DFT results

crystal & symmetry & experiment & method & result \\
\hline
orthorhombic sodium bismuth oxide Na$_3$BiO$_4$ & Cmmm, orthorhombic & Na3BiO4 (monoclinic, P2/c): band gap = 2.61 eV (powder) & HSE06@PBE & calculated lowest direct bandgap 2.424 eV \\
HfVO4 & I-4m2 & - & PBEsol & average DOS within approximately ±0.2 eV of the Fermi level 0.553 states/eV per atom; near-E$_F$ spin polarization 94.28 %; highest spin magnetic moment among all atomic sites 0.996 Bohr magnetons \\